Q: What does r2SCAN+rVV10 give for Pb2CrN2 (I4/mmm, #139) (remark: doubtful)?
A: The spin polarization ratio near the Fermi energy is 80.65 %.

Task: estimate the GGA-PBE result for Mg2TiSiO6 (R3, #146) (-3% axial strain in the [1-100] direction).
Answer: orientationally averaged effective hole mass (harmonic average) 1.549 m₀, strain energy per atom 8.217 meV/atom and σ_uniaxial (tensile > 0) -8.841 GPa

Q: What does PBE+U give for Co6InO8 (I4/mmm, #139)?
A: The ΔEf is -1.24 eV per atom.

Q: What does GGA-PBE give for MgZn6O7 (Cm, #8) (ε_biax = +1.5% in the (001) plane)?
A: The V/N is 12.5 Å³/atom.

Q: What does GW (G0W0@PBE) give for C (Fd-3m)?
A: The calculated band gap is 5.55 eV.
In the lab, it shows a band gap of 5.5 eV (diamond).

Task: estimate the PET-MAD-S 1.6 (machine-learned potential) result for ordered CoGa0.5Al0.5 (P4/mmm, #123) (ε_biax = +2% in the (110) plane) (remark: without LO-TO splitting).
Answer: top zone-centre optical mode 367 cm-1

Task: estimate the MACE-MPA-0 (machine-learned potential) result for Sc4TiN4P (Cm).
Answer: wavenumber of the lowest-lying optical phonon at the Brillouin zone centre (negative if imaginary) 107.5 cm-1

Task: estimate the rev-vdW-DF2 result for FeSe (P4/nmm, #129) (remark: doubtful; without LO-TO splitting).
Answer: top zone-centre optical mode 335 cm-1

Task: estimate the GFN1-xTB (tight binding) result for In2Ga2N3As (R3m) (remark: doubtful: it relaxed to a cell whose proportions differ from the given one's by over 8%).
Answer: V/N 16.3 Å³/atom

Q: What does LDA (VWN) give for InAlO3 (R3c, #161)?
A: The calculated minimum direct energy gap is 2.430 eV.

Q: What does GGA-PBEsol give for AlGa3O6 (Cm) (+1.5% biaxial strain in the (001) plane, other dimensions held)?
A: The strain energy per atom is 5.230 meV/atom and the average in-plane normal stress (+ tensile, − compressive) is 5.778 GPa.

Task: estimate the Stillinger-Weber (force field) result for CdS (P63mc, #186) (-1.5% axial strain in the [0001] direction).
Answer: V/N 24.6 Å³/atom
Experiment gives unstrained CdS (F-43m) a volume of 24.81 Å³/atom (diffraction).